crystal	space group	system	experiment	method	remark	result
6H-SiC	-	P63mc starting geometry (form 2)	density 3.2 g/cm³ (α (6H)), a = 3.081, c = 15.117 Å (6H, 297 K, Debye-Scherrer)	rev-vdW-DF2	-	mass density 3.187 g/cm³; average nearest-neighbour interatomic distance 1.892 Å; lattice parameter a 3.090 Å; lattice parameter c 15.16 Å; shortest Si–X distance (X any atom) 1.891 Å
Nb2C	P-3m1	-1% biaxial strain in the (0001) plane	-	DFT (PBEsol)	-	out-of-plane strain normal to (0001) 0.607 %
Bi2O2Se	I4/mmm	-3% uniaxial strain along [001]	unstrained Bi2O2Se (I4/mmm): volume 18.49 Å³/atom (diffraction)	PBE+D3(BJ)	-	cell volume per atom 18.6 Å³ per atom
beta-MoSi2	P6222	+3.6% biaxial strain in the (0001) plane	-	PET-OMAD-S (machine-learned potential)	-	wavenumber of the lowest-lying optical phonon at the Brillouin zone centre (negative if imaginary) 175.1 cm-1
TaSTe	R3m	-	-	PBE+D3(BJ)	-	E_form -0.72 eV/atom
Mg4SeTe3	P3m1	ε_biax = +1% in the (0001) plane	-	DFT (PBE)	-	cell volume per atom 32.8 Å³ per atom
WRu	P4/mmm	-	-	PET-MAD-S 1.6 (machine-learned potential)	-	wavenumber of the lowest-lying optical phonon at the Brillouin zone centre (negative if imaginary) 125.9 cm-1
hexagonal LiO	-	ε_biax = +0.75% in the (0001) plane	unstrained LiO (P63/mmc): optical gap 3.0 eV (powder, 295 K, UV/Vis diffuse reflectance)	GW (G₀W₀@PBE)	-	calculated smallest direct gap 5.348 eV
Cd4Zn2SSe5	P3m1	(0001)-plane biaxial strain: -1.5%, cell clamped out of plane	-	HSE06@PBE	-	calculated smallest direct gap 1.526 eV
SbBr4	Cmmm	-	-	vdW-DF	doubtful	density of electronic states g(E) within roughly 0.4 eV on either side of the Fermi level 0.493 states/eV per atom
MoS2	-	sheet, +1.6% uniaxial strain in its plane, at right angles to a shortest lattice vector	-	GFN1-xTB (tight binding)	-	wavenumber of the lowest-lying optical phonon at the Brillouin zone centre (negative if imaginary) 236.6 cm-1
rock-salt PbTe	-	-	a = 6.454 Å (fcc, 298 K), density 8.219 g/cm³ (NaCl-type)	DFT (PBEsol)	-	lattice parameter a 6.444 Å; mass density 8.312 g/cm³; average nearest-neighbour interatomic distance 3.222 Å; d_min(Te–first shell) 3.222 Å; distance from Te to its farthest first-shell neighbor 3.222 Å
BiSbTe3	Cm	-	-	DFT-LDA	doubtful: it includes the strain energy of another functional's geometry	E_form -0.10 eV/atom
W3MoO8	P-6m2	-	-	rVV10	-	B0 110 GPa
cubic SrNbO3	-	-	a = 4.02 Å (cubic perovskite)	r2SCAN meta-GGA	-	mass density 5.762 g/cm³; average nearest-neighbour interatomic distance 2.186 Å; lattice parameter a 4.038 Å; avg. NN distance at the Sr site (12 neighbors) 2.856 Å
W3Pd2Si4	C2/m	-	-	r2SCAN meta-GGA	-	density of electronic states g(E) within roughly 0.2 eV on either side of the Fermi level 0.550 states/eV per atom
Y2InGaO6	P-6m2	-	-	BLYP	-	electron effective mass m* 0.39 mₑ
HfMoZrTiO8	P2	-	-	r2SCAN meta-GGA	-	density of electronic states g(E) within roughly 0.4 eV on either side of the Fermi level 0.208 states/eV per atom; spin polarization near EF 94.07 %; maximum local spin moment 1.551 μ_B
TaMo	Cmmm	ε_biax = -0.8% in the (001) plane	-	r2SCAN meta-GGA	-	density of electronic states g(E) within roughly 0.2 eV on either side of the Fermi level 0.701 states/eV per atom; avg. Fermi velocity vF 6.695 10⁵ m/s
half-Heusler MgAuSn	-	at 1.5 GPa	-	PBE+D3(BJ)	-	density of electronic states g(E) within roughly 0.2 eV on either side of the Fermi level 0.321 states/eV per atom; avg. Fermi velocity vF 10.73 10⁵ m/s
W2Ti2SeTe7	P3m1	-	-	DFT (PBEsol)	-	density of electronic states g(E) within roughly 0.4 eV on either side of the Fermi level 0.441 states/eV per atom
LiNaO	P4/nmm	-	-	r2SCAN+rVV10	-	calculated band gap 4.12 eV
HfTiO4	Pmmm	-2.4% [100] uniaxial strain	-	DFT (PBEsol)	-	calculated smallest direct gap 1.943 eV
Zr3Sn	Fm-3m	-	-	DFT (PBE)	without LO-TO splitting	highest Γ-point phonon frequency 174 cm-1